First-principles data

Calculations on a neutral vanadium interstitial in MgSc₂VO₆ (P1, #1) (supercell size: 30 atoms) with HSE06 yield a calculated maximum gap around the Fermi energy of 2.670 eV, a calculated HOMO-LUMO gap of 2.670 eV, a cell spin magnetic moment of 6 μB and a max. atomic spin moment ms of 1.605 μB. With DD-r²SCANH, we obtain for Al(B) (site 1 of 2) in beta-SnB₄O₇ (1 out of 16) a calculated maximum gap around the Fermi energy of 5.798 eV and a calculated HOMO-LUMO gap of 5.798 eV. With HSE06, we obtain for ordered PbSe₀.₃₇₅Te₀.₆₂₅ (Pmm2, #25) a calculated maximum gap around the Fermi energy of 0.794 eV and a calculated HOMO-LUMO gap of 0.794 eV. Calculations on MgB₇ (C2/m, #12) with HSE06 yield a calculated maximum gap around the Fermi energy of 2.168 eV and a calculated HOMO-LUMO gap of 2.168 eV. Experimentally, MgB7 (Imma) has a band gap of 1.9 eV (single crystal, UV-vis spectroscopy).